α-manganese molybdate | AM05 (remark: in its own antiferromagnetic order) | net magnetic moment μ: 0.00 μB per atom
Heusler Co2FeGe [Fm-3m] | DFT (PBE) | net magnetic moment μ: 1.42 μB per atom [observed: saturation moment per atom = 1.425 μB (full-Heusler)]
Tl-2212 (Tl-2212) | optB86b-vdW | net magnetic moment μ: 0.00 μB per atom
gamma′-trinickel aluminide | RPBE | net magnetic moment μ: 0.19 μB per atom [observed: saturation moment per atom = 0.0575 μB (L12)]
Cs [Im-3m] | AM05 | net magnetic moment μ: 0.00 μB per atom
perovskite rubidium manganese fluoride | DFT (PBEsol) (remark: in its own antiferromagnetic order) | net magnetic moment μ: 0.00 μB per atom
BaIrO3 [Pm-3m] | optB86b-vdW | net magnetic moment μ: 0.00 μB per atom [observed: BaIrO3 (9R, C2/m): saturation moment per atom = 0.006 μB (single crystal, weak ferromagnetism, approximate, below Tc)]
spinel cadmium chromium sulfide | SCAN | net magnetic moment μ: 0.86 μB per atom [observed: saturation moment per atom = 0.86 μB (spinel)]
hexagonal cesium manganese bromide (CsMnBr3) [P6_3/mmc] | BLYP (remark: in its own antiferromagnetic order) | net magnetic moment μ: 0.00 μB per atom
monoclinic europium oxysulfate (Eu2O2(SO4)) [C2/c] | PBE+D3 | net magnetic moment μ: 1.33 μB per atom
rhombohedral titanium trifluoride | hybrid DFT (HSE06) | net magnetic moment μ: 0.25 μB per atom
EuIrGe3 [I4mm] | rev-vdW-DF2 (remark: in its own antiferromagnetic order) | net magnetic moment μ: 0.00 μB per atom [observed: saturation moment per atom = 1.4 μB (single crystal, in a saturating field, high-field magnetization)]
Ir3Ge7-type molybdenum antimonide | OFR2 | net magnetic moment μ: 0.00 μB per atom
orthorhombic lithium copper vanadate | PBE0 (remark: in its own antiferromagnetic order) | net magnetic moment μ: 0.00 μB per atom [observed: saturation moment per atom = 0.1643 μB (single crystal, in a saturating field, along c, 1.3 K, pulsed-field magnetisation)]
B2 TiCo | RPBE | net magnetic moment μ: 0.45 μB per atom
FeB-type lanthanum monosilicide | revTPSS | net magnetic moment μ: 0.00 μB per atom